With r²SCAN, we obtain for delta-tungsten mononitride a volume of 10 Å³ per atom. As measured, it has a volume of 10.23 Å³/atom (diffraction).
Calculations on a sheet of ScSbSeTe₂ (+1% uniaxial strain along the shortest lattice vector) with PET-MAD-S 1.6+D3(BJ) (machine-learned potential) yield an energy relative to the unstrained cell of 0.543 meV/atom and a uniaxial stress, positive in tension of 0.608 N/m.
With LDA, we obtain for HfVSe4 (space group P2/m) a calculated band gap of 0.0 eV.
With GGA-PBE, we obtain for Cs₅Cl₄I (space group P4/mmm) a lattice constant a of 10.21 Å, a lattice constant c of 4.407 Å, a density of 3.372 g/cm³ and a mean distance to the nearest neighbour of 3.566 Å.
Calculations on InGaPSb (space group P222₁) with GGA-PBE (remark: without LO-TO splitting) yield a highest zone-center phonon of 283 cm⁻¹.
With GGA-PBEsol, we obtain for Sn₂GeSiO₈ (space group P2/m) (+4.5% (001) biaxial strain) an electron effective mass of 0.19 electron masses.
With GGA-PBE, we obtain for YNdO₃ (space group P3m1) (keeping the LaNdO₃ lattice) a mean distance to the nearest neighbour of 2.349 Å and a mean distance from the Y site to its 7 nearest neighbours of 2.512 Å.
Calculations on MnFePtCo (space group P4mm) with GGA-PBEsol yield a density of 11.95 g/cm³, a mean distance to the nearest neighbour of 2.496 Å, a lattice constant a of 2.832 Å, a lattice constant c of 6.324 Å and a mean distance from the Co site to its 12 nearest neighbours of 2.580 Å.
With GGA-PBE, we obtain for Ba₂SbVO₆ (space group P4/mmm) (ferromagnetic) (remark: doubtful: the average over energy may be far from the value at the Fermi level itself, and can even change the other way) a density of states within about 0.4 eV of the Fermi level of 0.293 states/eV per atom.
With GGA-PBEsol, we obtain for SnGe₂N₄ (space group Imma) a bulk modulus of 206 GPa.
Calculations on Mo2SSe2Te (space group P3m1) (+0.75% biaxial strain in the (0001) plane) with HSE06@PBE yield a calculated smallest direct gap of 1.920 eV.
With r²SCAN, we obtain for NbMoAs2 (space group P-6m2) (+2.4% shear strain between [1-100] and [11-20]) a density of states within about 0.2 eV of the Fermi level of 0.648 states/eV per atom.